r2SCAN+rVV10 run on C₁₅H₈Br₂N₂ (P1̄, no. 2) finished: bulk modulus = 10 GPa
r2SCAN run on Ge₂PtY (Cmcm, no. 63) finished: states at the Fermi level per eV per atom of its element (Y 4d) = 0.38, states at the Fermi level per eV per atom of its element (Pt 5d) = 0.20, states at the Fermi level per eV per atom of its element (Ge 4s) = 0.048, states at the Fermi level per eV per atom of its element (Ge 4p) = 0.20
r2SCAN+U run on AgCu₂F₈Sn (C2/m, no. 12) finished: site moments (Cu) = 0.42 μB
r2SCAN run on Ca4NH5 (Immm) finished: electron density of states mass = 1.1 m_e, effective density of conduction states at 300 K = 2.8e+19 per cm³, distance to the next conduction band = 1.60 eV, hole mass = 9.7 m_e, hole density of states mass = 27 m_e, effective density of valence states at 300 K = 3.4e+21 per cm³
r2SCAN run on CuGaV₂ (Pmmm, no. 47) finished: quadrupole coupling size (Cu) = 25.2 MHz, highest NQR line (Cu) = 13.1 MHz, field gradient Vzz (Ga) = -7.58 ×10²¹ V/m², field gradient's asymmetry (Ga) = 0.55, quadrupole coupling size (Ga) = 31.4 MHz, highest NQR line (Ga) = 16.5 MHz
r2SCAN run on Ba₂GeIn₄Sn₃ (P4̄m2, no. 115) finished: states at the Fermi level = 0.34 per eV per atom
r2SCAN run on CuNb₆V (I4/mmm, no. 139) finished: electrons per atom (filled shells, Nb 4d) = 4.3, band centre from the Fermi level (filled shells, Nb 4d) = -1.92 eV, electrons per atom (filled shells, V 3d) = 3.8, band centre from the Fermi level (filled shells, V 3d) = -1.40 eV, electrons per atom (filled shells, Cu 3d) = 9.6, band centre from the Fermi level (filled shells, Cu 3d) = -3.48 eV
HSE06 run on HfNa₂PaSe₄ (P2/m, no. 10) finished: calculated band gap = 0.00 eV
r2SCAN shifted to the HSE06 gap run on TlSe-type InKS₂ finished: refractive index at 589 nm (across c) = 2.20, refractive index at 589 nm (along c) = 2.40
r2SCAN run on GePd₈Sb₂ (Immm, no. 71) finished: mean interband ε2 from 800 to 2500 nm = 46
r2SCAN+rVV10 run on C₂H₅N₃S₂ (P2₁, no. 4) finished: nearest neighbours (H–N) = 1.01 Å, nearest neighbours (C–N) = 1.32 Å, nearest neighbours (C–S) = 1.68 Å
r2SCAN run on AlNi₁₄Ta (P4/mmm, no. 123) finished: density = 9.69 g/cm³
r2SCAN run on GeH₂K₃NO₃ (P1̄, no. 2) finished: volume = 14.8 Å³ per atom
r2SCAN+U run on O₆PuSr₂V (P2₁/c, no. 14) finished: field gradient Vzz (Sr) = -4.64 ×10²¹ V/m², field gradient's asymmetry (Sr) = 0.31, quadrupole coupling size (Sr) = 34.2 MHz, highest NQR line (Sr) = 5.66 MHz, field gradient Vzz (V) = 4.99 ×10²¹ V/m², field gradient's asymmetry (V) = 0.10
r2SCAN+U run on BFeO₃ (P6₃/mmc, no. 194) finished: volume = 11.5 Å³ per atom [measured: BFeO3 (R-3c): volume = 8.95 Å³/atom (diffraction)]
r2SCAN run on ZrPtIn2 (Cmcm) finished: calculated band gap with spin-orbit coupling = 0.00 eV